crystal; space group; method; volume [Å³/atom]; observed
SrVN2; #129; DFT-r2SCAN; 14; -
Mg4Fe2TiO8; I4/mmm; DFT-HSE06; 10; -
hexagonal OsB2; -; DFT-r2SCAN; 9; OsB2 (Pmmn): volume = 9.14 Å³/atom (diffraction)
Ta2Ir7B; #8; DFT-PBE; 14; -
Ho2MgO4; #227; DFT-r2SCAN; 14; -
Nb2RuB2; #127; DFT-r2SCAN; 12; -
K2BaHf2S6; C2/m; DFT-r2SCAN; 28; -
SrMgSb2; #44; DFT-r2SCAN; 30; -
CsLi3Mn4Sb4; #107; r2SCAN+rVV10; 24; -
KSnBi; #186; DFT-HSE06; 39; -
Ba4Fe3TiO12; #204; DFT-r2SCAN; 13; -
TlFeO2; #46; r2SCAN+U+rVV10; 16; -
Hf2F; R-3m; r2SCAN+rVV10; 18; -
Nb3GeN; #63; DFT-r2SCAN; 14; -
ScTi6Cl16; #164; r2SCAN+rVV10; 21; -
Ca3BN3; #123; DFT-r2SCAN; 15; volume = 14.78 Å³/atom (diffraction)